DFT results

At the PBEsol level, Ru5Ir in R32 shows a phonon-limited resistivity at 300 K of 7 μΩ cm.
At the PBEsol level, RuTi in Pm-3m (lattice parameters set to RuAl values) shows a bulk modulus of 311 GPa.
At the PBE level, LiMgPdSn in F-43m shows a formation energy of -0.6 eV/atom.
At the PBEsol level, TaP in P-6m2 (remark: doubtful) shows a resistivity from phonons at 300 K (in the basal plane) of 25.27 μΩ cm, a resistivity from phonons at 300 K (along c) of 11.65 μΩ cm, an electron-phonon coupling constant λ of 0.072 and an electrons' mean free path at 300 K of 29.32 nm. In experiments on TaP (I41md), the resistivity is 77.98 μΩ cm (single crystal, in the basal plane, 300 K, dc transport in a PPMS).
At the PET-OMAD-S (machine-learned potential) level, α-KHF2 in I4/mcm (remark: without LO-TO splitting) shows a highest zone-center phonon frequency of 1630 cm-1. In the lab, KHF2 (I4/mcm) shows a highest zone-centre phonon of 1450 cm⁻¹ (infrared absorption between 90 and 293 K).
According to PBE, Li4SeS in R-3m (1:1 superlattice) has a calculated band gap of 3.0 eV.
According to r2SCAN, AlMoC2 in P-6m2 has a volume of 11 Å³/atom.
At the LDA level, B2 ScAg in Pm-3m shows a volume of 19 Å³/atom. Measurements on it find a volume of 19.86 Å³/atom (diffraction).
At the HSE06@PBE level, BaCd2P2 in P-3m1 shows a calculated smallest direct gap of 1.561 eV. In experiments on it, the band gap is 1.46 eV (powder, photoluminescence).
At the PBEsol level, ZrWN in P3m1 shows a lowest optical phonon at the zone centre (negative if imaginary) of 135.3 cm⁻¹.
At the PBEsol level, ScZn in Fd-3m shows a calculated band gap of 0.0 eV.
At the PET-OMat-S (machine-learned potential) level, marcasite-type FeSe2 shows a volume of 17 Å³/atom. Experimentally, FeSe2 (Pnnm) has a volume of 16.52 Å³/atom (198 K, diffraction).
At the WC level, Mo2RuCu in P4mm shows a calculated band gap of 0.0 eV.
At the r2SCAN level, RuAl in P63/mmc (on the lattice of AgAl) shows a density of states within about 0.2 eV of the Fermi level of 1.175 states/eV per atom and a mean Fermi velocity of 3.212 10⁵ m/s.
At the PET-MAD-S 1.6 (machine-learned potential) level, Zn2STe in R3m (-0.5% uniaxial strain along [0001]) shows a volume of 24 Å³/atom.
At the PET-OMAD-S (machine-learned potential) level, rock-salt LiF (under 10 GPa pressure) shows a longitudinal speed of sound in a polycrystal of 8.423 km/s, a transverse speed of sound in a polycrystal of 5.002 km/s and an elastic Debye temperature of 854.8 K. As measured, LiF (Fm-3m) at ambient pressure has a transverse speed of sound of 4.29 km/s (298 K) and a Debye temperature of 722 K (single crystal). As measured, LiF (rock salt, Fm-3m) at ambient pressure has a longitudinal speed of sound of 7.154 km/s (298 K, adiabatic, Hill average from single-crystal constants, ultrasonic pulse).
At the PBEsol level, Mg2SiS4 in Fd-3m shows a formation energy of -1.1 eV/atom.
According to GLLB-SC, C in Fd-3m (+2% biaxial (001) strain at constant perpendicular cell length) has a calculated smallest direct gap of 6.393 eV. Measurements on unstrained C (diamond, Fd-3m) find a smallest direct gap of 7.3 eV (298 K).
According to r2SCAN, NbWCo6 in P-6m2 (remark: without LO-TO splitting) has a highest zone-center phonon frequency of 312 cm-1.
At the PBEsol level, rock-salt NaF (under 6 GPa pressure) shows a shear modulus (Hill average) of 39.69 GPa, a Young's modulus (Hill average) of 101.6 GPa, an elastic constant C11 of 168.4 GPa, an elastic constant C12 of 30.85 GPa and an elastic constant C44 of 27.00 GPa. Measurements on NaF (Fm-3m) at ambient pressure find a shear modulus of 31.4 GPa, a Young's modulus of 76 GPa, a C11 of 97.3 GPa (298 K, ultrasonic pulse superposition) and a C12 of 24.3 GPa (295 K). Measurements on NaF (NaCl type, Fm-3m) at ambient pressure find a C44 of 28.22 GPa (single crystal, 300 K, adiabatic).
According to SCAN, zinc-blende AlP in F-43m (-3% biaxial strain in the (001) plane) has an energy relative to the unstrained cell of 17.09 meV/atom and a mean in-plane stress, positive in tension of -4.610 GPa.
According to GFN1-xTB (tight binding), zinc-blende AlAs in F-43m has a volume of 22 Å³/atom. Experiment gives it a volume of 22.67 Å³/atom (diffraction).
At the HSE06@PBE level, AlBNP in P3m1 (uniaxially strained by -0.5% along [11-20]) shows a calculated band gap of 2.0 eV.
At the PBEsol level, cubic BAs shows a hole mass (harmonic mean over directions) of 0.231 m_e.
According to PET-OMat-S (machine-learned potential), Nb3Al5 in P4/mmm (remark: without LO-TO splitting) has a highest zone-center phonon frequency of 316 cm-1.
At the PBEsol level, NbAlC in P4/nmm shows a volume of 13 Å³/atom.
According to PBEsol, PdIn in Pm-3m has an electron-phonon coupling constant λ of 0.553 and an electrons' mean free path at 300 K of 7.853 nm.
According to optB88-vdW, cubic SrF2 in Fm-3m has a shear modulus (Hill average) of 34.06 GPa, a Young's modulus (Hill average) of 88.39 GPa, an elastic constant C11 of 126.3 GPa, an elastic constant C12 of 46.05 GPa and an elastic constant C44 of 30.51 GPa. When it is measured, the shear modulus is 34.91 GPa (fluorite, 295 K, Hill average of single-crystal constants, ultrasonic pulse), the Young's modulus is 88 GPa (298 K), the C11 is 125 GPa (single crystal, 298 K, adiabatic), the C12 is 43.05 GPa (fluorite, single crystal, 300 K, ultrasonic) and the C44 is 30.4 GPa (single crystal).
At the PBEsol level, GaAl2P2N in Cm (remark: without LO-TO splitting) shows a highest zone-center phonon frequency of 630 cm-1.
At the PBEsol level, LaCuSe2 in R-3m shows a volume of 33 Å³/atom. In experiments on LaCuSe2 (P21/c), the volume is 23.06 Å³/atom (diffraction).
At the PBEsol level, Hf2CuAl in Fm-3m (remark: without LO-TO splitting) shows a highest zone-center phonon frequency of 305 cm-1.
At the WC level, SrGaGeH in P3m1 (+1.5% biaxial strain in the (0001) plane) shows an energy relative to the unstrained cell of 3.621 meV/atom and a mean in-plane stress, positive in tension of 2.205 GPa.